Calculations on B20 AlPt (P2_13) (P = 6 GPa) with PBEsol yield an intrinsic resistivity at 300 K of 23 uOhm cm. In experiments on AlPt (cubic chiral B20 (FeSi type), P213) at ambient pressure, the resistivity is 51 μΩ cm (single crystal, 300 K, electrical transport).
Calculations on AlBN2 (P3m1) (uniaxial strain ε = -2.25% along [1-100]) with PBE (remark: doubtful) yield an average electron effective mass of 0.47 m0.
Calculations on Ta3MoC2 (P3m1) with PBEsol yield a formation enthalpy of -0.5 eV per atom.
Calculations on hexagonal trilithium phosphide ((11-20)-plane biaxial strain: +0.5%) with PBE yield a theoretical lowest direct bandgap of 2.154 eV.
With PBEsol, we obtain for gold (Fm-3m) a ρ of 19.25 g/cm3, a mean nearest-neighbour distance of 2.886 angstrom, a length of lattice vector a of 4.081 angstrom and an Au-site bond length averaged over the 12 nearest neighbours of 2.886 angstrom. Experimentally, it has a density of 19.32 g/cm³ (ccp, 293 K) and a = 4.08 Å (fcc).
Calculations on cadmium metagermanate ilmenite with PET-OMAD-S (machine-learned potential) yield a bulk modulus K of 163 GPa.
Calculations on MoTa (P4/nmm) with AM05 yield a density of states N(E) averaged over approximately EF ± 0.2 eV of 0.580 states/eV per atom and a mean Fermi velocity ⟨vF⟩ of 7.359 10⁵ m/s.
Calculations on zinc-blende boron monoarsenide ((001)-plane biaxial strain: +0.75%) with PBE yield a theoretical lowest direct bandgap of 3.161 eV. Measurements on unstrained BAs (F-43m) find a smallest direct gap of 4.12 eV (298 K, ellipsometry).